DFT results

Formula  Symmetry  Case  Method  Result  expt.
ZrTiSe4  P2/m  -  r2SCAN+rVV10  volume per atom 23.9 Å3/atom  volume 23.13 Å³/atom (diffraction)
MgCd2Zn3S6  P3m1, trigonal  +2% biaxial strain parallel to (11-20), zero out-of-plane strain  r2SCAN  conduction-band effective mass 0.19 m₀  -
ZrTl2  I41/amd, tetragonal  -  r2SCAN  theoretical Eg 0.00 eV  -
Sr2Pt3LiSb4  P-4m2, tetragonal  -  MS1  DOS near EF (about ±0.2 eV) 0.345 states/eV per atom  -
TlInO2  Ima2, orthorhombic  -  PBEsol  heat of formation -1.16 eV atom⁻¹  -
Na2InGaSe4  Amm2  -  HSE06  theoretical Eg 1.81 eV  -
HfZrNi2Si4  P4mm, tetragonal  -  r2SCAN  DOS near EF (about ±0.2 eV) 0.572 states/eV per atom  -
InBi4Se7  P-3m1, trigonal  -1% isotropic strain within the (0001) plane  HSE06+D3(BJ)  theoretical Eg 0.00 eV  -
Zr2Hf2Ge3  C2/m, monoclinic  -  r2SCAN-L  theoretical Eg 0.00 eV  -
Ti12Cu3Ni  I4/mmm, tetragonal  -  PBEsol  DOS near EF (about ±0.4 eV) 1.038 states/eV per atom  -
Ti2Co3NiSiGe3  P1, triclinic  +1% [100] uniaxial strain  MACE-MPA-0 (machine-learned potential)  volume per atom 13.9 Å3/atom  -
Cs2PbZn2S4  C2/m, monoclinic  +0.8% isotropic strain within the (001) plane  r2SCAN-L  volume per atom 28.0 Å3/atom  -
EuMg5  F-43m  -  PBEsol  theoretical Eg 0.00 eV  -
WC-type ZrTe  -  -  vdW-DF-cx  heat of formation -0.93 eV atom⁻¹  -
Sc4FeZn3  P4/mmm, tetragonal  -  PBEsol+SOC  DOS near EF (about ±0.2 eV) 0.784 states/eV per atom  -
Rb2SnPbAsBi  Cm  -  PBEsol  heat of formation -0.27 eV atom⁻¹  -
NaIn4I5  R-3m, rhombohedral  +2.4% isotropic strain within the (0001) plane  PBE0  theoretical min. direct gap 2.733 eV  -
HfSn2SiO8  Pmm2, orthorhombic  -  SevenNet-0 (machine-learned potential)  heat of formation -2.28 eV atom⁻¹  -
TaSiP  P4/nmm, tetragonal  -  r2SCAN  volume per atom 15.1 Å3/atom  -
Y3ScGeBiTe2  Pm, monoclinic  -  optB88-vdW  volume per atom 28.1 Å3/atom  -
ZrIrCuIn  F-43m, cubic  -  optPBE-vdW  volume per atom 17.5 Å3/atom  -
α-WB  I41/amd  -  r2SCAN  DOS near EF (about ±0.2 eV) 0.280 states/eV per atom  -
Sr3Al2In4  C2/m, monoclinic  -  PBEsol  ρ_calc 5.113 g cm⁻³; mean nearest-neighbour (NN) spacing 2.969 Å; lattice parameter along the a axis 11.67 Å; b-axis lattice constant 4.864 Å; c-axis lattice parameter 9.355 Å; conventional unit cell angle β 108.4 °  -
Au3AgIn2  P3m1, trigonal  -  PBEsol  DOS near EF (about ±0.2 eV) 0.320 states/eV per atom  -